Calculated properties

Task: estimate the hybrid DFT (HSE06) result for BaSr₃OTe₃ (P4/nmm, tetragonal).
Answer: theoretical smallest direct band-gap energy Eg,dir 2.32 eV

Q: What does hybrid DFT (HSE06) give for AgCd₂GaTe₄ (I4̄2m, tetragonal)?
A: The theoretical smallest direct band-gap energy Eg,dir is 1.41 eV.

Q: What does r2SCAN+rVV10 give for HgMo3Se6 (C2/m)?
A: The theoretical smallest direct band-gap energy Eg,dir is 1.31 eV.

Q: What does hybrid DFT (HSE06) give for CdGa₂SnP₄ (P4̄2m, tetragonal)?
A: The theoretical smallest direct band-gap energy Eg,dir is 1.23 eV.

Task: estimate the r2SCANh result for Zn₂Sn₃O₈ (C2/m, monoclinic).
Answer: theoretical smallest direct band-gap energy Eg,dir 3.11 eV, theoretical Eg (with SOC) 2.96 eV, calculated density 6.41 g/cm3 and ΔE vs. competing phases 88 meV atom⁻¹

Q: What does hybrid DFT (HSE06) give for InPS (P2₁3, cubic)?
A: The theoretical smallest direct band-gap energy Eg,dir is 1.62 eV and the theoretical Eg (with SOC) is 1.29 eV.

Q: What does hybrid DFT (HSE06) give for zinc-blende cadmium selenide (F4̄3m, cubic)?
A: The theoretical smallest direct band-gap energy Eg,dir is 1.52 eV and the theoretical Eg (with SOC) is 1.39 eV.
Experimentally, CdSe (F-43m) has a band gap of 1.7 eV (sphalerite, 300 K, direct) and a band gap of 1.7 eV (zincblende, 300 K).

Task: estimate the hybrid DFT (HSE06) result for LiGaO2 (Pna21).
Answer: theoretical smallest direct band-gap energy Eg,dir 5.09 eV, calculated density 4.18 g/cm3 and ΔE vs. competing phases -100 meV atom⁻¹
When it is measured, the band gap is 5.2 eV and the density is 4.19 g/cm³ (orthorhombic, class 2mm).

Q: What does hybrid DFT (HSE06) give for ScAsS₃ (R3̄, rhombohedral)?
A: The theoretical smallest direct band-gap energy Eg,dir is 1.90 eV.

Q: What does hybrid DFT (HSE06) give for BaBiCuTe₃ (Pnma, orthorhombic)?
A: The theoretical smallest direct band-gap energy Eg,dir is 1.24 eV, the theoretical Eg (with SOC) is 0.60 eV, the calculated density is 6.72 g/cm3 and the ΔE vs. competing phases is 19 meV atom⁻¹.

Task: estimate the hybrid DFT (HSE06) result for K₂SnSi₃As₆ (C2/c, monoclinic).
Answer: theoretical smallest direct band-gap energy Eg,dir 1.36 eV

Task: estimate the hybrid DFT (HSE06) result for Rb₂Cu₂TiS₄ (P4₂/mcm, tetragonal).
Answer: theoretical smallest direct band-gap energy Eg,dir 3.04 eV, calculated density 3.70 g/cm3 and ΔE vs. competing phases -66 meV atom⁻¹

Q: What does hybrid DFT (HSE06) give for LaBi₂Te₄I (R3m, rhombohedral)?
A: The theoretical smallest direct band-gap energy Eg,dir is 1.37 eV.

Task: estimate the hybrid DFT (HSE06) result for BeGaAlO₄ (Pnma, orthorhombic).
Answer: theoretical smallest direct band-gap energy Eg,dir 6.51 eV

Q: What does hybrid DFT (HSE06) give for LiBe2BO4 (Pmn21)?
A: The theoretical smallest direct band-gap energy Eg,dir is 9.86 eV.

Task: estimate the r2SCANh result for yttrium oxytelluride (I4/mmm, tetragonal).
Answer: theoretical smallest direct band-gap energy Eg,dir 3.28 eV, theoretical Eg (with SOC) 1.88 eV, calculated density 5.86 g/cm3 and ΔE vs. competing phases -111 meV atom⁻¹

Task: estimate the hybrid DFT (HSE06) result for CsB₂As₄ (I222, orthorhombic).
Answer: theoretical smallest direct band-gap energy Eg,dir 1.40 eV, calculated density 3.63 g/cm3 and ΔE vs. competing phases 84 meV atom⁻¹

Task: estimate the r2SCANh result for In2Po2O7 (Fd-3m).
Answer: theoretical smallest direct band-gap energy Eg,dir 2.89 eV, theoretical Eg (with SOC) 2.49 eV, calculated density 8.62 g/cm3 and ΔE vs. competing phases 165 meV atom⁻¹

Task: estimate the r2SCAN+rVV10 result for Sr₆Y₂O₉ (P3̄m1, trigonal).
Answer: theoretical smallest direct band-gap energy Eg,dir 4.00 eV

Q: What does hybrid DFT (HSE06) give for NaNO (P2₁/c, monoclinic)?
A: The theoretical smallest direct band-gap energy Eg,dir is 4.99 eV.

Q: What does r2SCAN+rVV10 give for HgMo₂Te₄ (R3̄m, rhombohedral)?
A: The theoretical smallest direct band-gap energy Eg,dir is 1.16 eV.

Task: estimate the hybrid DFT (HSE06) result for Cs₂AgIn₃Te₆ (C2/c, monoclinic).
Answer: theoretical smallest direct band-gap energy Eg,dir 1.93 eV and theoretical Eg (with SOC) 1.67 eV

Task: estimate the hybrid DFT (HSE06) result for Ge₄Si (P4₁2₁2, tetragonal).
Answer: theoretical smallest direct band-gap energy Eg,dir 2.08 eV
In the lab, Si0.2Ge0.8 (hexagonal (lonsdaleite, 2H) random alloy, P63/mmc) shows a band gap of 0.57 eV (nanostructure, 4 K, photoluminescence).

Task: estimate the hybrid DFT (HSE06) result for MgCdAs4 (F222).
Answer: theoretical smallest direct band-gap energy Eg,dir 1.54 eV